DFT results

[SevenNet-l3i5 (machine-learned potential)] MgYNi2Ga2 (P-3m1, trigonal): G_H = 30.88 GPa, E_Hill = 83.90 GPa, elastic stiffness constant C11 = 172.4 GPa, elastic stiffness constant C12 = 95.36 GPa, elastic stiffness constant C13 = 66.30 GPa, elastic stiffness constant C33 = 118.3 GPa
[MACE-MPA-0 (machine-learned potential)] CsRbAg6Te4 (C2/m, monoclinic): G_H = 6.36 GPa, E_Hill = 16.20 GPa, highest phonon frequency at q = 0 for the cell used in the calculation = 221.9 cm^-1, mixing enthalpy with respect to P-3m1 RbAg3Te2 and P-3m1 CsAg3Te2 = -0.016 meV per atom, ν (Hill average) = 0.275, polycrystalline P-wave velocity = 2.054 km/s
[r2SCAN meta-GGA] Cs3RbPd2H4 (Amm2, orthorhombic): G_H = 5.52 GPa, E_Hill = 14.70 GPa, mixing enthalpy with respect to I4/mmm Cs2PdH2 and I4/mmm Rb2PdH2 = 4.934 meV per atom, ν (Hill average) = 0.331, polycrystalline P-wave velocity = 2.225 km/s, transverse acoustic velocity v_T in polycrystalline form = 1.117 km/s
[MACE-MPA-0 (machine-learned potential)] BiSb3Se6 (P21/m, monoclinic): G_H = 8.14 GPa, E_Hill = 21.05 GPa, ν (Hill average) = 0.293, polycrystalline P-wave velocity = 2.212 km/s, transverse acoustic velocity v_T in polycrystalline form = 1.198 km/s, θ_D from elastic constants = 127.1 K
[PET-OMat-S (machine-learned potential)] NiPd5Fe2 (I4/mmm, tetragonal): G_H = 71.21 GPa, E_Hill = 183.9 GPa, highest phonon frequency at q = 0 for the cell used in the calculation = 250.3 cm^-1, mixing enthalpy with respect to Pm-3m Ni3Fe and Pm-3m Pd3Fe = 23.36 meV per atom, ν (Hill average) = 0.291, polycrystalline P-wave velocity = 4.836 km/s
[PET-OMat-S (machine-learned potential)] CaMgAu4In2 (R-3m, rhombohedral): G_H = 16.38 GPa, E_Hill = 45.10 GPa, elastic stiffness constant C11 = 114.4 GPa, elastic stiffness constant C12 = 59.80 GPa, elastic stiffness constant C13 = 50.32 GPa, elastic stiffness constant C33 = 55.64 GPa
[DFT (PBEsol)] Zn3HgSSe3 (Pm, monoclinic): G_H = 24.25 GPa, E_Hill = 64.44 GPa, ν (Hill average) = 0.329, polycrystalline P-wave velocity = 3.985 km/s, transverse acoustic velocity v_T in polycrystalline form = 2.012 km/s, θ_D from elastic constants = 235.9 K
[MACE-MPA-0 (machine-learned potential)] KAgRuCl6 (P312, trigonal): G_H = 3.78 GPa, E_Hill = 10.22 GPa, elastic stiffness constant C11 = 23.91 GPa, elastic stiffness constant C12 = 14.71 GPa, elastic stiffness constant C13 = 7.01 GPa, elastic stiffness constant C33 = 11.54 GPa
[PET-OMat-S (machine-learned potential)] C40 TaSi2 (P6422): G_H = 128.6 GPa, E_Hill = 311.6 GPa, elastic stiffness constant C11 = 337.2 GPa, elastic stiffness constant C12 = 69.33 GPa, elastic stiffness constant C13 = 102.8 GPa, elastic stiffness constant C33 = 411.1 GPa [experimental value: shear modulus 151 GPa (295 K, resonant ultrasound spectroscopy), Young's modulus 337 GPa (293 K), C11 375.3 GPa (resonant ultrasound spectroscopy), C12 78.4 GPa (resonant ultrasound spectroscopy), C13 90.1 GPa (resonant ultrasound spectroscopy), C33 476.7 GPa (at room temperature, by resonant ultrasound spectroscopy)]
[DFT (PBEsol)] LaYO3 (R-3): G_H = 48.08 GPa, E_Hill = 127.8 GPa, elastic stiffness constant C11 = 230.6 GPa, elastic stiffness constant C12 = 126.7 GPa, elastic stiffness constant C13 = 84.30 GPa, elastic stiffness constant C33 = 136.7 GPa
[PET-OMat-S (machine-learned potential)] In4GaTe3Se2 (R-3m, rhombohedral): G_H = 14.83 GPa, E_Hill = 39.83 GPa, elastic stiffness constant C11 = 66.01 GPa, elastic stiffness constant C12 = 34.73 GPa, elastic stiffness constant C13 = 29.94 GPa, elastic stiffness constant C33 = 59.33 GPa
[r2SCAN meta-GGA] PbSbO2Cl (Cmcm, orthorhombic): G_H = 26.40 GPa, E_Hill = 68.49 GPa, ν (Hill average) = 0.297, polycrystalline P-wave velocity = 3.632 km/s, transverse acoustic velocity v_T in polycrystalline form = 1.951 km/s, θ_D from elastic constants = 243.1 K
[DFT (PBEsol)] HgAl2Se2 (C2/m): G_H = 9.66 GPa, E_Hill = 24.93 GPa, ν (Hill average) = 0.290, polycrystalline P-wave velocity = 2.524 km/s, transverse acoustic velocity v_T in polycrystalline form = 1.371 km/s, θ_D from elastic constants = 152.4 K
[DFT (PBEsol)] SnGeSeTe (Cc, monoclinic): G_H = 23.26 GPa, E_Hill = 58.57 GPa, ν (Hill average) = 0.259, polycrystalline P-wave velocity = 3.420 km/s, transverse acoustic velocity v_T in polycrystalline form = 1.951 km/s, θ_D from elastic constants = 215.1 K
[PET-OMAD-S (machine-learned potential)] Pt3GeBi5 (P31m, trigonal): G_H = 21.23 GPa, E_Hill = 57.31 GPa, elastic stiffness constant C11 = 114.9 GPa, elastic stiffness constant C12 = 47.17 GPa, elastic stiffness constant C13 = 44.58 GPa, elastic stiffness constant C33 = 79.68 GPa
[MACE-MPA-0+D3(BJ) (machine-learned potential)] InAl4PSb4 (I-4, tetragonal): G_H = 25.45 GPa, E_Hill = 66.80 GPa, elastic stiffness constant C11 = 87.94 GPa, elastic stiffness constant C12 = 42.95 GPa, elastic stiffness constant C13 = 48.55 GPa, elastic stiffness constant C33 = 78.19 GPa
[PET-OMat-S (machine-learned potential)] ordered Sn0.2Ge0.8Te (Cm, monoclinic): G_H = 17.98 GPa, E_Hill = 44.93 GPa, ν (Hill average) = 0.249, polycrystalline P-wave velocity = 3.018 km/s, transverse acoustic velocity v_T in polycrystalline form = 1.744 km/s, θ_D from elastic constants = 186.7 K
[PET-OMat-S (machine-learned potential)] ScCo4Sn2Ge4 (I-42m): G_H = 54.78 GPa, E_Hill = 143.0 GPa, elastic stiffness constant C11 = 228.2 GPa, elastic stiffness constant C12 = 49.73 GPa, elastic stiffness constant C13 = 83.90 GPa, elastic stiffness constant C33 = 207.5 GPa
[MACE-MPA-0 (machine-learned potential)] Mg3TiCo3Rh (I212121, orthorhombic): G_H = 50.75 GPa, E_Hill = 132.8 GPa, highest phonon frequency at q = 0 for the cell used in the calculation = 337.1 cm^-1, mixing enthalpy with respect to P4/mmm Mg3TiRh4 and P4/mmm Mg3TiCo4 = 1.695 meV per atom, ν (Hill average) = 0.308, polycrystalline P-wave velocity = 5.561 km/s
[PET-OMat-S (machine-learned potential)] Fe6InGaB (P-6, hexagonal): G_H = 53.01 GPa, E_Hill = 138.3 GPa, highest phonon frequency at q = 0 for the cell used in the calculation = 565.4 cm^-1, ν (Hill average) = 0.304, polycrystalline P-wave velocity = 4.896 km/s, transverse acoustic velocity v_T in polycrystalline form = 2.598 km/s
[HSE06 hybrid DFT] Cd3Zn2Te4Se (Cm, monoclinic): G_H = 18.17 GPa, E_Hill = 47.93 GPa, mixing enthalpy with respect to Cm Cd3Zn2Se5 and Cm Cd3Zn2Te5 = 12.98 meV per atom, ν (Hill average) = 0.319, polycrystalline P-wave velocity = 3.490 km/s, transverse acoustic velocity v_T in polycrystalline form = 1.800 km/s
[MACE-MPA-0 (machine-learned potential)] AgAuCu4Ga2Te8 (Imm2): G_H = 14.65 GPa, E_Hill = 39.64 GPa, highest phonon frequency at q = 0 for the cell used in the calculation = 184.3 cm^-1, mixing enthalpy with respect to Amm2 AuCu2GaTe4 and Amm2 AgCu2GaTe4 = -0.528 meV per atom, ν (Hill average) = 0.353, polycrystalline P-wave velocity = 3.214 km/s
[MACE-MPA-0 (machine-learned potential)] Co2Ni3Pt5Cu6 (P1, triclinic): G_H = 64.84 GPa, E_Hill = 173.5 GPa, highest phonon frequency at q = 0 for the cell used in the calculation = 225.8 cm^-1, mixing enthalpy with respect to Cm CoNi4Cu3 and Cm CoPt4Cu3 = -14.76 meV per atom, ν (Hill average) = 0.338, polycrystalline P-wave velocity = 4.490 km/s
[HSE06 hybrid DFT] Li3AcP2 (P-3m1, trigonal): G_H = 43.46 GPa, E_Hill = 103.9 GPa, elastic stiffness constant C11 = 119.8 GPa, elastic stiffness constant C12 = 22.61 GPa, elastic stiffness constant C13 = 23.00 GPa, elastic stiffness constant C33 = 136.8 GPa
[PET-OMat-S (machine-learned potential)] Zn2WCu12 (C2/m, monoclinic): G_H = 37.91 GPa, E_Hill = 104.2 GPa, highest phonon frequency at q = 0 for the cell used in the calculation = 237.8 cm^-1, mixing enthalpy with respect to R-3m WCu4 and R-3m ZnCu4 = 98.18 meV per atom, ν (Hill average) = 0.374, polycrystalline P-wave velocity = 4.455 km/s
[DFT-LDA] YTeBr (Pmmn, orthorhombic): G_H = 10.36 GPa, E_Hill = 27.83 GPa, ν (Hill average) = 0.343
[PET-OMat-S (machine-learned potential)] Sc2CuGa2 (C2/m): G_H = 39.77 GPa, E_Hill = 103.1 GPa, ν (Hill average) = 0.296, polycrystalline P-wave velocity = 5.070 km/s, transverse acoustic velocity v_T in polycrystalline form = 2.727 km/s, θ_D from elastic constants = 344.7 K
[PET-MAD-S 1.6 (machine-learned potential)] MgHg2Se3 (Cm, monoclinic): G_H = 13.93 GPa, E_Hill = 37.99 GPa, highest phonon frequency at q = 0 for the cell used in the calculation = 274.6 cm^-1, ν (Hill average) = 0.363, polycrystalline P-wave velocity = 3.184 km/s, transverse acoustic velocity v_T in polycrystalline form = 1.474 km/s
[MACE-MPA-0 (machine-learned potential)] Zr3PtRhPdAlIn2 (Pm, monoclinic): G_H = 43.00 GPa, E_Hill = 114.8 GPa, highest phonon frequency at q = 0 for the cell used in the calculation = 300.6 cm^-1, ν (Hill average) = 0.335, polycrystalline P-wave velocity = 4.367 km/s, transverse acoustic velocity v_T in polycrystalline form = 2.175 km/s
[SevenNet-0 (machine-learned potential)] Mo4WAl (C2/m): G_H = 24.40 GPa, E_Hill = 70.60 GPa, highest phonon frequency at q = 0 for the cell used in the calculation = 265.6 cm^-1, mixing enthalpy with respect to C2/m Mo5Al and C2/m W5Al = -12.46 meV per atom, ν (Hill average) = 0.447, polycrystalline P-wave velocity = 4.938 km/s
[PET-OMAD-S (machine-learned potential)] chalcopyrite magnesium silicon arsenide: G_H = 23.42 GPa, E_Hill = 62.15 GPa, elastic stiffness constant C11 = 89.67 GPa, elastic stiffness constant C12 = 44.64 GPa, elastic stiffness constant C13 = 52.67 GPa, elastic stiffness constant C33 = 64.47 GPa
[PET-OMat-S+D3(BJ) (machine-learned potential)] ZrBrClI2 (C2): G_H = 5.31 GPa, E_Hill = 13.43 GPa, highest phonon frequency at q = 0 for the cell used in the calculation = 369.6 cm^-1, mixing enthalpy with respect to C2/c ZrBr2I2 and C2/c ZrCl2I2 = 0.939 meV per atom, ν (Hill average) = 0.265